{"formula": "monoclinic HfO2", "sg": "P21/c", "case": "-0.5% biaxial strain in the (100) plane", "xc": "MACE-MPA-0 (machine-learned potential)", "V/N [Å³/atom]": 11.7, "observed": "unstrained HfO2 (P21/c): volume 11.53 Å³/atom (diffraction)"}
{"formula": "MnTe", "sg": "Fm-3m", "xc": "DFT (LDA)", "remark": "not the ground state", "V/N [Å³/atom]": 20.2, "observed": "MnTe (P63/mmc): volume 25.25 Å³/atom (diffraction)"}
{"formula": "WMoTe4", "sg": "P-6m2", "case": "+3% biaxial strain in the (0001) plane", "xc": "rev-vdW-DF2", "V/N [Å³/atom]": 26.8}
{"formula": "Ba2Pd4PSb3", "sg": "P4mm", "xc": "DFT-PBE", "V/N [Å³/atom]": 25.0}
{"formula": "TaMoRuCo", "sg": "Pmmm", "xc": "PET-OMat-S (machine-learned potential)", "V/N [Å³/atom]": 14.5}
{"formula": "MoP", "sg": "P-6m2", "xc": "WC", "V/N [Å³/atom]": 14.2, "observed": "volume 14.35 Å³/atom (diffraction)"}
{"formula": "Fe6AgSn4", "sg": "R-3m", "xc": "PET-OMat-S (machine-learned potential)", "V/N [Å³/atom]": 16.3}
{"formula": "orthorhombic tridymite (SiO2)", "sg": "C2221", "xc": "non-SCC DFTB (tight binding)", "V/N [Å³/atom]": 13.9, "observed": "volume 15.08 Å³/atom (diffraction)"}